Simulation summary

[rev-vdW-DF2] rhombohedral GST-124 in R3m: lattice parameter a = 4.282 angstrom, unit-cell parameter c = 41.23 angstrom, density ρ = 6.289 g cm⁻³, average nearest-neighbor distance ⟨d_NN⟩ = 2.993 angstrom, average interlayer spacing = 13.74 angstrom; vs expt.: GeSb2Te4 (stable, layered, R-3m): density = 6.467 g/cm³ (calculated from lattice parameters)
[DFT-PBEsol] tetragonal diindium pentatelluride in I4/m: bulk modulus B_0 = 20 GPa
[SevenNet-l3i5+D3(BJ) (machine-learned potential)] orthorhombic BiNbTe4 in Imma: formation enthalpy = -0.22 eV/atom
[DFT-PBE] CdS in P63mc, B substituting for Cd (site 1 of 4), 4.17% B: computed max. energy gap near E_F = 0.783 eV, computed energy separation between the highest filled and lowest empty states = 0.000 eV; vs expt.: undoped CdS (phase not stated): band gap = 2.42 eV (direct, bulk)
[DFT-PBEsol] LiAlO2 in P41212, (001) surface, 9.4 Å film: electron affinity = 2.53 eV
[DFT-PBE] NiTiTa2O8 in Imm2, Mo substituting for Ta (site 2 of 2), 1 in 6: net magnetic moment of the simulation cell (spin only) = 5 Bohr magnetons, largest atomic spin magnetic moment = 1.540 Bohr magnetons
[PBE+D3] Bi2Sb2Se3Te3 in Cm, sheet, 1 layer (remark: doubtful): electron affinity = 4.80 eV
[DFT-PBE] MnPdNiAl in P4mm (remark: without LO-TO splitting): highest-frequency Γ mode without LO–TO splitting = 302 cm⁻¹
[HSE06@PBE] cubic aluminium nitride (110) in F-43m, 9.3 Å thick layer: computed minimum direct energy gap = 4.113 eV; vs expt.: AlN (F-43m): smallest direct gap = 5.93 eV (film, spectroscopic ellipsometry)
[PBEsol+D3(BJ)] monoclinic Ge5SiAsP5 in Cm, two-dimensional structure, 1-layer-thick film (remark: doubtful): electron affinity = 4.13 eV
[DFT-PBEsol] α-caesium chloride (110) in Pm-3m, 5.7 Å thick layer: surface energy σ = 0.16 J m-2
[DFT-PBEsol] alpha-magnesium dihydride (100), 6.7 Å thick layer: valence band maximum below the vacuum level = 5.83 eV
[HSEsol] trigonal AlCu2InO4 (11-20) in P-3m1, 4.7 Å thick layer: computed minimum direct energy gap = 1.486 eV
[DFT-r2SCAN] Th2Ag in I4/mcm, (101) surface, 11.3 Å film: D(E) averaged from about 0.2 eV below to about 0.2 eV above E_F = 1.273 states/eV per atom
[DFT-PBE] cubic tricobalt tetraoxide: computed max. energy gap near E_F = 0.339 eV, computed energy separation between the highest filled and lowest empty states = 0.339 eV
[PBE+D3(BJ)] 1T'-molybdenum(IV) telluride, substitutional antimony on the tellurium site (Sb(Te)) (site 2 of 4), with 6.25% antimony: D(E) averaged from about 0.4 eV below to about 0.4 eV above E_F = 0.363 states/eV per atom
[DFT-PBE] monoclinic K2PtS2 in C2/m, substitutional iron on the platinum site (Fe(Pt)), 1 out of 7 (remark: doubtful: it includes the strain energy of another functional's geometry): substitutional energy = 0.91 eV
[r2SCAN+rVV10] matlockite-type BaFBr in P4/nmm, neutral Br interstitial, 24-atom cell (remark: doubtful): net magnetic moment of the simulation cell (spin only) = 0.333 Bohr magnetons, largest atomic spin magnetic moment = 0.120 Bohr magnetons
[DFT-PBE] alpha-cristobalite silicon(IV) oxide (001), 8.8 Å thick layer (remark: doubtful: it includes the strain energy of another functional's geometry): surface energy σ = 1.90 J m-2; vs expt.: SiO2 (amorphous): mean surface energy = 0.26 J/m² (296 K, total surface energy, anhydrous, heat of solution)
[DFT-r2SCAN] rhombohedral HfNbW2C3 in R3m: D(E) averaged from about 0.4 eV below to about 0.4 eV above E_F = 0.247 states/eV per atom
[MACE-MPA-0 (machine-learned potential)] rhombohedral zinc silicon nitride in R3m, substitutional sulfur on the nitrogen site (S(N)) (next to 1 Si), 1 out of 14: substitutional energy = 1.38 eV
[DFT-PBE] orthorhombic IrCoCu2Al4 in Cmm2, neutral iridium vacancy (V(Ir)), vs. pure elements, 32 atoms/cell (remark: doubtful: it includes the strain energy of another functional's geometry): formation energy E_f = 3.07 eV
[PBE+D3(BJ)] Al5InGa2Te3Se5 in Pm (remark: doubtful): CBM effective mass = 0.43 mₑ
[DFT (LDA)] L12 Sc3In (111), 7.7 Å thick layer: work function = 3.97 eV